DFT results

Within AM05, an Au(Mo) center in β-MoB (space group Cmcm) (x_Au = 7.14%) is found to have a density of states within about 0.4 eV of the Fermi energy of 0.437 states/eV per atom.

Within HSE06 hybrid DFT, a V(O)^{×} center in cubic Ba2ScTiO6 (space group Fm-3m) (simulation box of 30 atoms) is found to have a density of states within about 0.4 eV of the Fermi energy of 0.207 states/eV per atom, a DOS spin polarization near E_F of -55.92 %, a net spin magnetization integrated over the cell of 1 Bohr magnetons and a largest atomic spin magnetic moment of 0.141 Bohr magnetons.

Within r2SCAN+rVV10, a W(i)^{×} center in rhombohedral W4C3 (space group R-3m) (simulation box of 28 atoms) is found to have a density of states within about 0.4 eV of the Fermi energy of 0.426 states/eV per atom.

orthorhombic Ca2TaIr4Ga3 (space group C222) was studied in r2SCAN meta-GGA, where its density of states within about 0.4 eV of the Fermi energy equals 0.455 states/eV per atom.

Sc3As2S (space group C2/m) was studied in MS1, where its density of states within about 0.4 eV of the Fermi energy equals 0.306 states/eV per atom.

Pb substituting for Cu in CuO (space group P42/mmc) (12.5% Pb) was studied in HSE06 hybrid DFT, where its density of states within about 0.4 eV of the Fermi energy equals 0.325 states/eV per atom.

Within r2SCAN meta-GGA, a B(P) center (site 1 of 2) in hexagonal ZrP (substitution level 1/16) is found to have a density of states within about 0.4 eV of the Fermi energy of 0.313 states/eV per atom.

A Mn(Fe) center in Ruddlesden-Popper Sr3Fe2O6 (substitution level 1/8) was studied in r2SCAN meta-GGA (remark: not the ground state), where its density of states within about 0.4 eV of the Fermi energy equals 0.120 states/eV per atom, its DOS spin polarization near E_F equals -60.80 %, its net spin magnetization integrated over the cell equals 38.24 Bohr magnetons and its largest atomic spin magnetic moment equals 3.830 Bohr magnetons.

A V(Al)^{×} center (next to 2 Ag and 10 Al) in orthorhombic Ag2CuAl4 (space group Imm2) (simulation box of 35 atoms) was studied in rev-vdW-DF2, where its density of states within about 0.4 eV of the Fermi energy equals 0.333 states/eV per atom.

Within DFT-LDA, a Zr(Ir) center in B2 IrAl (space group Pm-3m) (substitution level 1/16) is found to have a density of states within about 0.4 eV of the Fermi energy of 0.457 states/eV per atom.

Within r2SCAN meta-GGA, a Ru(Mg)^{×} center (site 2 of 3) in tetragonal Mg3Ru (space group I4/mmm) (simulation box of 32 atoms) is found to have a density of states within about 0.4 eV of the Fermi energy of 0.612 states/eV per atom.

Within DFT (PBEsol), a Cr(Fe) center (site 4 of 4) in tetragonal Fe4PtPd2Ni3 (space group P4mm) (x_Cr = 25%) is found to have a density of states within about 0.4 eV of the Fermi energy of 0.986 states/eV per atom, a DOS spin polarization near E_F of -21.77 %, a net spin magnetization integrated over the cell of 9.979 Bohr magnetons and a largest atomic spin magnetic moment of 2.799 Bohr magnetons.

A Si(Al) center (7-fold site) in hexagonal LaAl3Ge2 (space group P63/mmc) (substitution level 1/18) was studied in DFT (PBEsol), where its density of states within about 0.4 eV of the Fermi energy equals 0.458 states/eV per atom.

A Hf(W) center (site 1 of 2) in trigonal Ta2W2Mo3P7 (space group P3m1) (substitution level 1/8) was studied in r2SCAN meta-GGA, where its density of states within about 0.4 eV of the Fermi energy equals 0.337 states/eV per atom.

Within r2SCAN meta-GGA, a V(Cu)^{×} center (next to 6 Al, 4 Cu and 2 Ni) in monoclinic NiCu5Al4 (space group Cm) (simulation box of 30 atoms) is found to have a density of states within about 0.4 eV of the Fermi energy of 0.319 states/eV per atom.

Within r2SCAN meta-GGA, an Y(Bi)^{×} center in monoclinic Y4BiAs2Se (space group P2/m) (simulation box of 32 atoms) is found to have a density of states within about 0.4 eV of the Fermi energy of 0.486 states/eV per atom.

Within DFT (PBEsol), P substituting for Bi in LaYBi2 (space group R-3m) (1 in 14) is found to have a density of states within about 0.4 eV of the Fermi energy of 0.209 states/eV per atom.

Within HSE06 hybrid DFT, a neutral Sn-on-S antisite (next to 3 In and 1 Sn) in MnSnIn4S8 (space group R3m) (28-atom cell) (remark: not the ground state; doubtful: the cells may be in different spin or electronic states, so their differences needn't come from the stated change) is found to have a density of states within about 0.4 eV of the Fermi energy of 0.077 states/eV per atom, a DOS spin polarization near E_F of 52.25 %, a net spin magnetization integrated over the cell of 5.989 Bohr magnetons and a largest atomic spin magnetic moment of 4.322 Bohr magnetons.

Within AM05, an In(Si) center (site 2 of 2) in tetragonal YSi3 (space group I4/mmm) (substitution level 1/24) is found to have a density of states within about 0.4 eV of the Fermi energy of 0.370 states/eV per atom.

Within DFT (PBEsol), a V(Bi)^{×} center in trigonal MgZr6Bi2 (space group P31m) (simulation box of 27 atoms) is found to have a density of states within about 0.4 eV of the Fermi energy of 0.989 states/eV per atom.

Within DFT-LDA, Pd substituting for Co in Ti2CoGa (space group P4/mmm) (1 in 8) is found to have a density of states within about 0.4 eV of the Fermi energy of 1.025 states/eV per atom.

monoclinic NbVCu4 (space group C2/m) was studied in WC, where its density of states within about 0.4 eV of the Fermi energy equals 0.714 states/eV per atom.

Mg substituting for Ag in MoPd9Ag2 (space group P4/mmm) (1 in 4) was studied in HSE06 hybrid DFT, where its density of states within about 0.4 eV of the Fermi energy equals 0.580 states/eV per atom.

L12 Fe3Pt (space group Pm-3m) was studied in rMS-RPBEl, where its density of states within about 0.4 eV of the Fermi energy equals 0.963 states/eV per atom, its DOS spin polarization near E_F equals -56.64 % and its largest atomic spin magnetic moment equals 2.807 Bohr magnetons. In experiments on it, the ordered moment is 2.7 μB (for Fe).

Within HSE06 hybrid DFT, rhombohedral MgSc4AgZn2 (space group R-3m) is found to have a density of states within about 0.4 eV of the Fermi energy of 0.567 states/eV per atom.

A Sn(i)^{×} center in hexagonal Zr6FeSn2 (space group P-62m) (simulation box of 27 atoms) was studied in DFT (PBEsol), where its density of states within about 0.4 eV of the Fermi energy equals 0.877 states/eV per atom.

Within DFT-LDA, a V(Sc)^{×} center (16-fold site) in monoclinic Sc3Cu2Al7 (space group C2/m) (simulation box of 36 atoms) is found to have a density of states within about 0.4 eV of the Fermi energy of 0.430 states/eV per atom.

Within HISS, a V(Zn)^{×} center (site 2 of 2) in tetragonal Ti12AgZn3 (space group P4/mmm) (simulation box of 32 atoms) is found to have a density of states within about 0.4 eV of the Fermi energy of 0.883 states/eV per atom.

A Ga(Ge) center in tetragonal Mg2Rh5B2Ge (space group P4/mbm) (substitution level 1/4) was studied in r2SCAN+SOC, where its density of states within about 0.4 eV of the Fermi energy equals 0.222 states/eV per atom.

Within HSE06 hybrid DFT, an Au(Zn)^{×} center in tetragonal Sr2Au3ZnGa4 (space group P-4m2) (simulation box of 40 atoms) is found to have a density of states within about 0.4 eV of the Fermi energy of 0.382 states/eV per atom.

Within DFT-LDA, tetragonal Sc4Ir3Ni (space group I4/mmm) is found to have a density of states within about 0.4 eV of the Fermi energy of 0.454 states/eV per atom.

Within AM05, an In(Pd) center in cubic TiPdNi4 (space group F-43m) (substitution level 1/4) is found to have a density of states within about 0.4 eV of the Fermi energy of 0.964 states/eV per atom.